First-principles data

CsScI3 (cesium scandium iodide) [P6_3/mmc] | DFT-r2SCAN | magnetic moment per atom 0.00 μB/atom
RbMn2AsS [Cmcm] | r2SCAN+rVV10 | magnetic moment per atom 0.00 μB/atom
I-Cu2WS4 [I-42m], compare: mixture | RPBE | volume calculated with the RPBE functional 30.44 Å3/atom | RPBE formation energy -0.476 eV/atom
BaSeS [Cc, #9], start: r²SCAN | GW (G₀W₀@r2SCAN) | theoretical E<sub>g</sub> 2.84 eV
PbHg2Cl6 [P-31m] | r2SCAN+rVV10 | atomic volume 27.6 Å3/atom
NdAlH6 [R-3m] | DFT-HSE06 (remark: 4f levels left out) | theoretical smallest valence-to-conduction band separation at the same k-point 3.78 eV
NbCu<sub>2</sub>KS<sub>4</sub> [Ama2, #40] | DFT-r2SCAN | heat of formation -1.00 eV/atom
HfTaSi3Cl [Cmcm] | r2SCAN+rVV10 | mass density 7.90 g/cc | E<sub>coh</sub> per atom 5.77 eV/atom | electronic DOS g(E<sub>F</sub>) 0.344 per eV per atom
Pt<sub>5</sub>C<sub>2</sub>O<sub>2</sub>Cl<sub>10</sub> [Cm, #8] | r2SCAN+D4 | heat of formation -0.58 eV/atom
HfLuO<sub>2</sub>N [P2<sub>1</sub>/m, #11] | DFT-HSE06 | magnetic moment per atom 0.00 μB/atom
Fe<sub>2</sub>O<sub>5</sub>As [I4<sub>1</sub>/amd, #141] | DFT-r2SCAN | largest altermagnetic band splitting 0.30 eV | average altermagnetic spin splitting 0.098 eV | energy gain of the most stable altermagnetic configuration over the lowest non-altermagnetic one 30.4 meV per magnetic atom
Al2O3 [Pbcn] | DFT-PBE | shear elastic modulus 144 GPa | elastic modulus (E) 358 GPa; vs experimental value: Al2O3 (R-3c): shear modulus 160 GPa (typical, >99% Al2O3 sintered ceramic), Young's modulus 390 GPa (99% Al2O3 ceramic)
Al<sub>3</sub>Fe<sub>2</sub>Li<sub>5</sub>O<sub>10</sub> [C2/m, #12] | r2SCAN+U | incompressibility 145 GPa
CaHfO<sub>3</sub> (calcium hafnate) [Cmcm, #63] | r2SCANh | atomic volume 12.4 Å3/atom
TmPd2Ge2 (thulium palladium germanide) [I4/mmm] | DFT-r2SCAN | atomic volume 17.9 Å3/atom
Os<sub>2</sub>SrP<sub>2</sub> [I4/mmm, #139] | r2SCAN+rVV10 | mass density 9.56 g/cc | energy above the lowest-energy combination of other phases -49 meV per atom | E<sub>coh</sub> per atom 5.98 eV/atom | electronic DOS g(E<sub>F</sub>) 0.34 per eV per atom
HgCeRbSe<sub>3</sub> [Cmcm, #63] | r2SCAN+rVV10 | atomic volume 30.8 Å3/atom
MoMgBa<sub>2</sub>O<sub>6</sub> [R-3m, #166] | G₀W₀@r2SCAN | smallest vertical quasi-particle gap at the G₀W₀ level with an r²SCAN reference 4.03 eV | offset of the smallest direct gap above the band gap in G0W0 starting from r2SCAN 0.00 eV; vs experimental value: MoMgBa2O6 (Fm-3m): band gap 2.7 eV (powder, diffuse reflectance)
TiBr3 [P-1] | DFT-PBE | heat of formation -1.23 eV/atom; vs experimental value: TiBr3 (BiI3 type, R-3): formation enthalpy -553 kJ/mol, or -1.43 eV/atom
Mo<sub>4</sub>Li<sub>3</sub>O<sub>8</sub> [C2, #5] | r2SCAN+U | mass density 5.37 g/cc | energy above the lowest-energy combination of other phases 58 meV per atom
WBa<sub>2</sub>Li<sub>2</sub>O<sub>6</sub> [R-3m, #166] | DFT-HSE06 | heat of formation -2.50 eV/atom
OsCrMn<sub>2</sub>O<sub>6</sub> [R3, #146] | r2SCAN+U | heat of formation -1.83 eV/atom
SrRh3Ga2 [P6/mmm] | linear response in PBEsol | electron-phonon interaction constant λ 0.67
Zr3Rh2IrSn3 [P-62m] | DFT-r2SCAN | mass density 9.89 g/cc | energy above the lowest-energy combination of other phases 32 meV per atom | E<sub>coh</sub> per atom 5.80 eV/atom | electronic DOS g(E<sub>F</sub>) 0.17 per eV per atom
AgNiCoF6 [P42/m] | r2SCAN+U | heat of formation -1.97 eV/atom
Fe<sub>4</sub>K<sub>13</sub>O<sub>17</sub> [P-1, #2] | DFT-r2SCAN | mass density 2.80 g/cc | energy above the lowest-energy combination of other phases 27 meV per atom | E<sub>coh</sub> per atom 3.86 eV/atom
Li<sub>2</sub>ZrF<sub>6</sub> (lithium hexafluorozirconate) [P-31m, #162] | DFT-HSE06 | theoretical smallest valence-to-conduction band separation at the same k-point 9.23 eV | mass density 3.62 g/cc
K<sub>5</sub>As<sub>2</sub>O<sub>4</sub>N<sub>9</sub> [Cm, #8] | r2SCAN+rVV10 | atomic volume 17.5 Å3/atom
BaSr2IrO5 [Immm] | DFT-r2SCAN | shear elastic modulus 62 GPa | elastic modulus (E) 159 GPa
SnNaN [P6<sub>3</sub>mc, #186] | vdW-DF3-opt2 | mass density 4.93 g/cc | energy above the lowest-energy combination of other phases 0 meV per atom
GeAs4Te5 [P3m1] | r2SCAN+rVV10 | heat of formation 0.04 eV/atom
Cr<sub>5</sub>Si<sub>3</sub>B [P6<sub>3</sub>/mcm, #193] | DFT-PBE | shear elastic modulus 128 GPa | elastic modulus (E) 319 GPa